DFT results

* ordered Ge0.1875Si0.8125 in Pm, (001) plane strained biaxially by +1.5%: PBE0@PBE theoretical lowest direct bandgap 1.769 eV
* InSc2YN4 in I-4m2, [001] axis strained uniaxially by -2%: MACE-MPA-0 (machine-learned potential) mean atomic volume 12.6 Å³ per atom
* IrNiGe2 in Pmn21, +1% biaxial strain in the (001) plane: DFT (PBEsol) strain-induced change in total energy 2.375 meV/atom, average in-plane normal stress (+ tensile, − compressive) 2.709 GPa
* GeSi3 in P2/m, +1.6% biaxial strain in the (001) plane: GFN1-xTB (tight binding) mean atomic volume 23.1 Å³ per atom
* ordered In0.5Ga0.5P0.25As0.75 in R3m: SevenNet-0 (machine-learned potential) E_f -0.27 eV/atom
* VCaSrO4 in I4mm: DFT (PBEsol) E_f -2.89 eV/atom
* AgCo2Rh in P3m1: PET-OMat-S (machine-learned potential) (remark: without LO-TO splitting) highest phonon wavenumber at q = 0 (without LO–TO splitting) 284 cm-1
* As2Te3 in C2/m: r2SCAN+rVV10 mean atomic volume 29.3 Å³ per atom [measured: volume 28.35 Å³/atom (300 K, diffraction)]
* AuInO in P4/mmm: DFT (r2SCAN) mean density of states in a window of roughly ±0.2 eV centred on E_F 0.319 states/eV per atom, mean Fermi velocity ⟨v_F⟩ 6.413 10⁵ m/s
* CdGaAlS4, free-standing 2D crystal, lattice parameters set to AlGaMgS4 values: WC (remark: doubtful) vacuum work function 6.47 eV
* ordered ZnGe0.5Si0.5N2 in P21, (001) plane strained biaxially by +3%: DFT (PBEsol) theoretical lowest direct bandgap 2.235 eV
* fluorite-type BaCl2, [001] axis strained uniaxially by +0.5%: DFT (PBEsol) (remark: without LO-TO splitting) highest phonon wavenumber at q = 0 (without LO–TO splitting) 164 cm-1
* ordered WSe1.75Te0.25 in Cm, [010] axis strained uniaxially by +1.6%: PBE+D3(BJ) a-axis length 26.47 Å, length of lattice vector b 3.361 Å, length of lattice vector c 5.706 Å, D_calc 9.485 g/cm^3, avg. NN distance r_NN 2.548 Å, minimum distance from W to its nearest neighbors 2.528 Å
* CdF2 in P42/mnm: DFT (LDA) (remark: doubtful: it includes the strain energy of another functional's geometry) E_f -2.32 eV/atom [measured: CdF2 (C1 (fluorite), Fm-3m): formation enthalpy -700.4 kJ/mol (298.15 K)]
* NiCuAl2 in Imm2, -0.5% uniaxial strain along [001]: DFT (PBE) mean density of states in a window of roughly ±0.2 eV centred on E_F 0.381 states/eV per atom, mean Fermi velocity ⟨v_F⟩ 6.647 10⁵ m/s
* monoclinic ZrO2 in P21/c, +0.8% biaxial strain in the (010) plane: DFT (PBEsol) strain-induced change in total energy 1.036 meV/atom, average in-plane normal stress (+ tensile, − compressive) 1.909 GPa
* LaPdBiSb in P4/nmm: r2SCAN+SOC mean atomic volume 26.9 Å³ per atom
* Al3Ga2N2As3 in R3m: DFT (r2SCAN) theoretical band gap 0.00 eV
* ordered W0.5Mo0.5O3 in P4/mmm, ordered P4/mmm structure with 33% unlike-atom pairs: DFT (PBE) mean atomic volume 14.0 Å³ per atom
* W2CoMnO8 in P2, uniaxial [001] strain of -2.25%, laterally clamped: DFT (PBEsol) avg. NN distance r_NN 1.885 Å, minimum distance from O to its nearest neighbors 1.814 Å, longest center-to-vertex distance in the O coordination polyhedron 2.111 Å
* C, free-standing 2D crystal: DFT (PBE) average in-plane Young's modulus of the sheet 342.4 N/m
* NaHZnP2O7 in P-1, [100] axis strained uniaxially by -3%: DFT (PBE) a-axis length 6.392 Å, length of lattice vector b 6.729 Å, length of lattice vector c 6.953 Å, D_calc 3.212 g/cm^3, avg. NN distance r_NN 1.564 Å, minimum distance from Na to its nearest neighbors 2.358 Å
* Mg6CdZnS8 in Cmmm: DFT (LDA) D_calc 3.535 g/cm^3, avg. NN distance r_NN 2.551 Å, a-axis length 7.279 Å, length of lattice vector b 20.64 Å, length of lattice vector c 3.629 Å, average distance from the S site to its 6 nearest neighbors 2.574 Å
* Ta4C3 in R3m: PET-OMAD-S (machine-learned potential) mean atomic volume 12.1 Å³ per atom
* Cu2CaO2 in I41/amd: DFT (PBE) theoretical band gap 1.51 eV
* SnZrSe4, free-standing 2D crystal, uniaxial strain ε_yy = +2.4%, y in-plane and ⊥ shortest lattice vector: DFT (PBEsol) a-axis length 3.692 Å, length of lattice vector b 6.858 Å, avg. NN distance r_NN 2.683 Å, vertical height h between the lowest and highest atoms 3.168 Å, minimum distance from Se to its nearest neighbors 2.673 Å, longest center-to-vertex distance in the Se coordination polyhedron 2.809 Å
* Fe3Co2Pd in Cmmm: DFT (PBE) mean atomic volume 12.4 Å³ per atom
* LiScAs2O7 in C2, +2.4% uniaxial strain along [100]: PET-OMAD-S (machine-learned potential) mean atomic volume 12.8 Å³ per atom
* NiFe in R-3m: DFT (LDA) (remark: doubtful: it includes the strain energy of another functional's geometry) E_f 0.03 eV/atom
* Ca4PSbO in I4mm, (001) biaxial strain, ε_∥ = +1.6%, ε_⊥ = 0: PBE+D3(BJ) theoretical band gap 1.19 eV
* Co5Fe12Eu2 in R-3m: PBE+U a-axis length 8.568 Å, length of lattice vector c 12.40 Å
* CrPdO2 in C2/m, [010] axis strained uniaxially by +1.5%: DFT (LDA) mean density of states in a window of roughly ±0.4 eV centred on E_F 0.333 states/eV per atom, highest spin moment of any atom 1.996 μB, strain-induced change in total energy 1.818 meV/atom, uniaxial stress (+ tensile, − compressive) 3.655 GPa [measured: unstrained CrPdO2 (delafossite, R-3m): ordered moment 2.2 μB (single crystal, for Cr, 2 K, single-crystal neutron diffraction)]